Simulation summary

With r2SCAN meta-GGA, we obtain for Ga7As6Sb (R3m, #160) (remark: doubtful: the gap is so narrow that the bands may be crossed or inverted) a computed energy band gap of 0.07 eV.

Calculations on AuCs2Br (Cmcm, #63) (using the Cs2AuCl cell parameters) with r2SCAN meta-GGA yield a mean NN distance of 3.395 angstrom and an average nearest-neighbor distance at the 6-coordinate Br site of 3.543 angstrom.

With r2SCAN meta-GGA, we obtain for GaAl2B2P5 (Cm, #8) a mean atomic volume of 16.6 Å³/atom.

With DFT (PBEsol), we obtain for Ga2Cu2SrBa (P-3m1, #164) a mean atomic volume of 24.3 Å³/atom.

Calculations on MoTiS4 (R3m, #160) with rVV10 yield a heat of formation of -1.12 eV atom⁻¹.

With optB88-vdW, we obtain for NbTaCa4N6 (C2, #5) a mean atomic volume of 15.5 Å³/atom.

With PET-OMat-S (machine-learned potential), we obtain for MgCd3SSe3 (R3m) (+1% biaxial strain in the (0001) plane) an energy relative to the unstrained structure of 1.487 meV per atom and an average in-plane stress (tensile positive) of 0.824 GPa.

Calculations on In3KF4 (Pm, #6) with MS0 yield a m_e* of 0.53 m_e.

With DFT (PBEsol), we obtain for ZnNaCl3 (R-3, #148) (remark: without LO-TO splitting) a highest-frequency Γ mode without LO–TO splitting of 256 cm^-1.

With DFT (PBEsol), we obtain for RuTa5 (Cmmm, #65) (+4.5% axial strain along [100] at fixed cross-section) (remark: without LO-TO splitting) a highest-frequency Γ mode without LO–TO splitting of 186 cm^-1.

Calculations on Al2InScN4 (P2/m, #10) with MACE-MPA-0 (machine-learned potential) yield a mean atomic volume of 10.4 Å³/atom.

Calculations on Be2ZnSe3 (Cc) with DFT (PBEsol) (remark: without LO-TO splitting) yield a highest-frequency Γ mode without LO–TO splitting of 531 cm^-1.

With r2SCAN meta-GGA, we obtain for MgRhSi (P-62m) a mean atomic volume of 15.1 Å³/atom.

Calculations on Zn5AlV2 (C222, #21) with AM05 yield a density of states within about 0.4 eV of the Fermi energy of 0.780 states/eV per atom, a spin polarisation of the electronic states near the Fermi level of -2.83 % and a maximum spin magnetic moment on a single atom of 1.666 μ_B.

Calculations on B2 CoZr (Pm-3m) with MACE-MPA-0 (machine-learned potential) (remark: not the ground state; without LO-TO splitting) yield a highest-frequency Γ mode without LO–TO splitting of 129 cm^-1.

Calculations on Ba2Sb2S5 (P21/c) with HSE06 hybrid DFT yield a computed minimum direct energy gap of 2.259 eV.

Calculations on MgGa2Se2STe (P1) with r2SCAN meta-GGA yield an orientationally averaged electronic relative permittivity ε_r,∞ of 6.039 and a n_∞ (orientational average) of 2.458.

Calculations on AlGaN2 (R3m, #160) with r2SCAN meta-GGA yield an a of 3.137 angstrom, a lattice parameter c of 15.37 angstrom, a ρ of 4.742 g cm⁻³, a mean NN distance of 1.902 angstrom and a min. NN distance for Ga of 1.937 angstrom.

Calculations on PtIr3Ge2Si2 (Amm2) with DFT (PBEsol) (remark: without LO-TO splitting) yield a highest-frequency Γ mode without LO–TO splitting of 370 cm^-1.

Calculations on ZnAuCuSiSe4 (I-4, #82) with DFT (PBEsol) (remark: doubtful: the gap is so narrow that the bands may be inverted) yield a m_e* of 0.04 m_e.

Calculations on Al4N3P (Pmm2, #25) with PET-MAD-S 1.6 (machine-learned potential) yield a lowest optical-branch frequency at the BZ center (negative for an imaginary mode) of 192.6 cm^-1.

Calculations on Mo3Rh5 (Amm2) with DFT (PBEsol) yield a Voigt–Reuss–Hill shear modulus of 158.1 GPa, a Young's modulus (Voigt–Reuss–Hill average) of 403.3 GPa, a Poisson's ratio (Voigt–Reuss–Hill average) of 0.276, a polycrystalline longitudinal elastic wave velocity v_l of 6.557 km/s, an isotropic aggregate V_S of 3.648 km/s and a Θ_D (elastic) of 501.6 K.

With GFN1-xTB (tight binding), we obtain for wurtzite aluminum monophosphide (P63mc, #186) (at p = 1.5 GPa) a mean atomic volume of 21.1 Å³/atom.

With vdW-DF, we obtain for Si2CGe (Pmm2) (-1.5% uniaxial strain along [010]) (remark: doubtful) an energy relative to the unstrained structure of 2.072 meV per atom.

Calculations on BiSeO (I4/mmm, #139) (uniaxial strain ε = -1% along [001]) with PET-OMat-S (machine-learned potential) yield a mean atomic volume of 21.1 Å³/atom.

With DFT (PBEsol), we obtain for Zr3VN4 (Pmm2) a mean atomic volume of 11.0 Å³/atom.

With HISS, we obtain for CuZn2 (P4/nmm, #129) (under biaxial strain of -2.4% in the (001) plane) (remark: without LO-TO splitting) a highest-frequency Γ mode without LO–TO splitting of 215 cm^-1.

Calculations on Al3Nb5 (Cmmm, #65) (using the Nb5In3 cell parameters) with r2SCAN meta-GGA yield a lowest optical-branch frequency at the BZ center (negative for an imaginary mode) of 121.4 cm^-1.

Calculations on Ni3Ba2S5 (Cmmm, #65) with r2SCAN meta-GGA yield a density of states within about 0.2 eV of the Fermi energy of 0.351 states/eV per atom, a spin polarisation of the electronic states near the Fermi level of -47.15 % and a maximum spin magnetic moment on a single atom of 1.181 μ_B.

With r2SCAN meta-GGA, we obtain for SrAl2C2 (P-3m1) a C13 of 47.20 GPa, a C33 of 269.8 GPa, a C44 of 101.0 GPa, a Poisson's ratio (Voigt–Reuss–Hill average) of 0.158, a polycrystalline longitudinal elastic wave velocity v_l of 8.279 km/s and an isotropic aggregate V_S of 5.277 km/s.

With PET-MAD-S 1.6 (machine-learned potential), we obtain for LiRhF4 (Cmmm) (+2.4% uniaxial strain along [010]) (remark: without LO-TO splitting) a highest-frequency Γ mode without LO–TO splitting of 562 cm^-1.

With MACE-MPA-0 (machine-learned potential), we obtain for zinc blende beryllium monoxide a mean atomic volume of 7.0 Å³/atom. When BeO (P63mc) is measured, the volume is 6.90 Å³/atom (diffraction).